{"formula": "orthorhombic GeS", "sg": "Pnma", "case": "sheet, 1 layer", "xc": "rev-vdW-DF2", "valence band maximum below the vacuum level [eV]": 5.14, "experimental value": "GeS (orthorhombic layered, Pnma): ionisation energy 5.74 eV (XPS)"}
{"formula": "rock-salt ScN", "case": "(001) slab, thickness t = 4.5 Å", "xc": "revPBE", "electron affinity (EA) [eV]": 2.68}
{"formula": "beta-GaS", "case": "sheet, 4 layers thick", "xc": "HSE06@PBE", "valence band maximum below the vacuum level [eV]": 6.22, "experimental value": "GaS (P63/mmc): ionisation energy 6.5 eV (ultraviolet photoemission in ultrahigh vacuum)"}
{"formula": "HfNbTi2O8", "sg": "#35", "xc": "GGA-PBEsol", "total magnetic moment per atom [μ_B/atom]": 0.07}
{"formula": "Ru2SnSeS2", "sg": "#7", "xc": "GGA-PBEsol", "formation enthalpy [eV per atom]": -0.44}
{"formula": "ScInGa2O6", "sg": "#146", "case": "neutral missing Ga atom (site 1 of 2), cell size N_atoms = 40", "xc": "r²SCAN", "theoretical largest eigenvalue gap in the neighborhood of the Fermi level [eV]": 2.782, "theoretical occupied-unoccupied gap [eV]": 0.310}
{"formula": "Cd2ZnTe3", "sg": "#119", "case": "(100) slab, thickness t = 9.0 Å", "xc": "GGA-PBEsol", "theoretical band-gap energy [eV]": 1.49}
{"formula": "MgFe2O3", "case": "(001) film, approximately 13 Å thick, with Mn on the outermost Fe sites", "xc": "GGA-PBEsol", "⟨dNN⟩ [Å]": 2.084, "distance between the outermost atomic planes [Å]": 10.96, "minimum distance d_min from a substitution site to any atom in the rest of the slab [Å]": 2.100}
{"formula": "rutile CrO2", "case": "(100) slab, thickness t = 11.0 Å", "xc": "GGA-PBEsol", "⟨dNN⟩ [Å]": 1.839, "separation of the film's two opposite outermost atomic planes [Å]": 10.62, "shortest nearest-neighbor distance [Å]": 1.758}
{"formula": "L10 MnGa", "sg": "P4/mmm", "case": "(110) surface, 7.7 Å film", "xc": "AM05", "work function Φ [eV]": 4.33}
{"formula": "HfZrSnSe6", "case": "neutral missing Hf atom in a sheet, cell size N_atoms = 36", "xc": "GGA-PBE", "work function Φ [eV]": 5.99}
{"formula": "α-cristobalite SiO2", "sg": "#96", "case": "(100) slab, thickness t = 12.6 Å", "xc": "MACE-MPA-0 (machine-learned potential)", "specific surface energy [J/m²]": 1.79, "experimental value": "SiO2 (amorphous): mean surface energy 0.26 J/m² (296 K, total surface energy (enthalpy), heat of solution)"}